{"formula": "Na2TlAs", "sg": "P21/m", "case": "(010) surface, 11.3 Å film", "xc": "HISS+SOC", "ionization energy [eV]": 3.7}
{"formula": "vacancy-ordered double perovskite Cs2HfBr6", "sg": "Fm-3m", "case": "(111) surface, 12.4 Å film", "xc": "r2SCAN+rVV10+SOC", "ionization energy [eV]": 6.4}
{"formula": "Ag2InGaTe4", "sg": "I-42m", "case": "(100) surface, 6.3 Å film", "xc": "r²SCAN", "ionization energy [eV]": 5.0}
{"formula": "Sr2SnI6", "sg": "C2/m, no. 12", "case": "nanosheet, 1 layer thick", "xc": "HLE17", "ionization energy [eV]": 7.7}
{"formula": "(100)-oriented Mg2SnSiAs4 surface", "sg": "I-4, no. 82", "case": "thickness t = 15.0 Å", "xc": "HISS", "ionization energy [eV]": 5.3}
{"formula": "(11-20)-oriented Al4NP3 surface", "sg": "R3m, no. 160", "case": "thickness t = 5.5 Å", "xc": "r²SCAN", "ionization energy [eV]": 5.6}
{"formula": "(100)-oriented Na2CdGeO4 surface", "sg": "I-4, no. 82", "case": "thickness t = 7.7 Å", "xc": "GGA-PBEsol", "ionization energy [eV]": 6.1}
{"formula": "AcLaS4", "case": "slab model of the (010) surface, ~8 Å thick, indexed on the ordered crystal's axes, outermost Ac replaced by Sc", "xc": "HSE", "ionization energy [eV]": 5.3}
{"formula": "(110)-oriented SrGeF6 surface", "sg": "Fm-3m, no. 225", "case": "thickness t = 11.9 Å", "xc": "GGA-PBEsol", "ionization energy [eV]": 8.2}
{"formula": "(100)-oriented Cu2SnS3 surface", "sg": "Cmc21, no. 36", "case": "thickness t = 5.7 Å", "xc": "GGA-PBEsol", "ionization energy [eV]": 5.4, "experiment": "Cu2SnS3 (Cc): ionisation energy 5.18 eV (powder, photoemission yield spectroscopy)"}
{"formula": "Pb3SnSe2Te2", "sg": "Cm", "case": "(010) surface, 11.0 Å film", "xc": "r²SCAN", "ionization energy [eV]": 4.6}
{"formula": "HfPtSe3Te", "sg": "Cm", "case": "sheet, 1 layer", "xc": "r²SCAN", "remark": "doubtful", "ionization energy [eV]": 4.7}
{"formula": "MgZn3Se3Te", "sg": "R3m", "case": "(11-20) surface, 6.2 Å film", "xc": "HSE", "ionization energy [eV]": 6.2}
{"formula": "(001)-oriented BaTiO3 surface", "sg": "C2/m, no. 12", "case": "thickness t = 12.1 Å", "xc": "HSE", "ionization energy [eV]": 7.0}
{"formula": "(11-20)-oriented Cd2In2O5 surface", "sg": "R3m, no. 160", "case": "thickness t = 7.1 Å", "xc": "LDA", "ionization energy [eV]": 6.1}
{"formula": "(001)-oriented BaCdS2 surface", "sg": "Pnma, no. 62", "case": "thickness t = 20.7 Å", "xc": "HSE", "ionization energy [eV]": 6.5}